Computed values

crystal & space group & case & theory & remark & result & observed \\
\hline
Mg3Cd2HgTe6 & No. 8 & - & GGA-PBEsol & - & m_e* 0.10 mₑ & - \\
CdSn2Se2Te & No. 69 & - & DFT-LDA & doubtful: it includes the strain energy of another functional's geometry & E_f -0.4 eV/atom & - \\
BaZrPb2O6 & No. 99 & - & GGA-PBEsol & - & E_f -2.2 eV/atom & - \\
stannite Cu2HgSnSe4 & - & ε_biax = +1.2% in the (001) plane & r2SCAN meta-GGA & - & energy relative to the unstrained structure 1.204 meV atom⁻¹; mean in-plane stress σ_∥ (positive = tensile) 0.705 GPa & - \\
Ca2ZrSnO6 & No. 25 & same cell size and shape as Pb2ZrSnO6 & HISS & - & calculated lowest direct bandgap 5.559 eV & - \\
In4Al3Sb2As5 & R3m & - & GGA-PBEsol & - & V/N 28 Å^3/atom & - \\
C6H11F6N2P & No. 14 & - & TASK & doubtful & hole effective mass (harmonic mean over directions) 8.463 mₑ & - \\
RbCuC2 & P42/mmc & - & r2SCAN+rVV10 & doubtful & hole effective mass (harmonic mean over directions) 1.055 mₑ & - \\
ordered Zr0.75Ti0.25Se2 & No. 65 & - & MACE-MPA-0 (machine-learned potential) & without LO-TO splitting & highest-frequency Γ mode without LO–TO splitting 208 1/cm & - \\
Ru3Co2Rh3 & No. 25 & [010]–[001] shear strain: +1.5% & r2SCAN meta-GGA & - & density of states within about 0.2 eV of the Fermi energy 1.063 states/eV per atom; DOS spin polarization near E_F 2.73 %; highest spin moment of any atom 1.939 Bohr magnetons; energy relative to the unstrained structure 0.994 meV atom⁻¹; σ_shear 1.604 GPa & - \\
In2AlP2As & No. 156 & - & GGA-PBEsol & - & median optical excitation energy 3.972 eV & - \\
IrPt & No. 166 & - & GGA-PBEsol & - & bulk modulus B_0 339 GPa & Ir0.5Pt0.5 (fcc solid solution, Fm-3m): bulk modulus 321 GPa (300 K, synchrotron XRD in diamond anvil cell) \\